Simulation summary

Within r²SCAN, HfZr3C2 in P-3m1 is found to have a shear modulus of 53 GPa and a Young's modulus of 139 GPa.
Mn2NiGe2 in P-6m2 was studied in r²SCAN, where its shear modulus equals 69 GPa and its Young's modulus equals 171 GPa.
Within r²SCAN, Ca2MnV3O6 in C2/m is found to have a shear modulus of 87 GPa and a Young's modulus of 221 GPa.
BaLa3Y2ScHfO12 in P-1 was studied in r²SCAN, where its shear modulus equals 74 GPa and its Young's modulus equals 190 GPa.
bismuth manganese trioxide (BiMnO3) in P2_1/c was studied in r²SCAN+U, where its shear modulus equals 61 GPa and its Young's modulus equals 147 GPa.
LiCuMn2O4 in C2/m was studied in r²SCAN+U, where its shear modulus equals 53 GPa and its Young's modulus equals 138 GPa.
Within r²SCAN, Li2CuSiO4 in C2/c is found to have a shear modulus of 50 GPa and a Young's modulus of 129 GPa.
Fe2AlVO6 in P1 was studied in r²SCAN+U, where its shear modulus equals 83 GPa and its Young's modulus equals 217 GPa.
Within r²SCAN, MoMn2B4 in Immm is found to have a shear modulus of 205 GPa and a Young's modulus of 488 GPa.
CrOF in Pmn2_1 was studied in r²SCAN+U, where its shear modulus equals 78 GPa and its Young's modulus equals 204 GPa.
Within r²SCAN, Ti3Mn2N in R32 is found to have a shear modulus of 97 GPa and a Young's modulus of 235 GPa.
NaYVO4 in P-42_1m was studied in r²SCAN+U, where its shear modulus equals 52 GPa and its Young's modulus equals 136 GPa.
CsCe(BO3)F2 in P-1 was studied in r²SCAN+rVV10, where its shear modulus equals 11 GPa and its Young's modulus equals 30 GPa.
Within r²SCAN+D4, Fe3VSeS3 in Cc is found to have a shear modulus of 44 GPa and a Young's modulus of 113 GPa.
Nb2B in I4/mcm was studied in r²SCAN, where its shear modulus equals 155.6 GPa and its Young's modulus equals 381 GPa.
trizirconium tetranitride (Zr3N4) in R-3m was studied in r²SCAN, where its shear modulus equals 77.3 GPa and its Young's modulus equals 207 GPa. Experimentally, Zr3N4 (Pnma) has a Young's modulus of 171.5 GPa (film, mean of five paired hardness and modulus readings).
Within r²SCAN+rVV10, CdAlSbSe in R3m is found to have a shear modulus of 23 GPa and a Young's modulus of 61 GPa.
Zr3NbC4 in R-3m was studied in r²SCAN, where its shear modulus equals 187 GPa and its Young's modulus equals 449 GPa.
Within r²SCAN, silicon diphosphate (SiP2O7) in P6_3/m is found to have a shear modulus of 74 GPa and a Young's modulus of 177 GPa.
AgBiTeSe in F-43m was studied in r²SCAN+rVV10, where its shear modulus equals 21 GPa and its Young's modulus equals 55 GPa.
dicalcium stannide (Ca2Sn) in P4/nmm was studied in r²SCAN, where its shear modulus equals 20 GPa and its Young's modulus equals 50 GPa.
Co2MnAl in Fm-3m was studied in r²SCAN, where its shear modulus equals 118 GPa and its Young's modulus equals 296 GPa.
Au2Se in P4/nmm was studied in r²SCAN+rVV10, where its shear modulus equals 13.3 GPa and its Young's modulus equals 35.4 GPa.
Within r²SCAN, K2Mg2TeO6 in C2/m is found to have a shear modulus of 47 GPa and a Young's modulus of 118 GPa.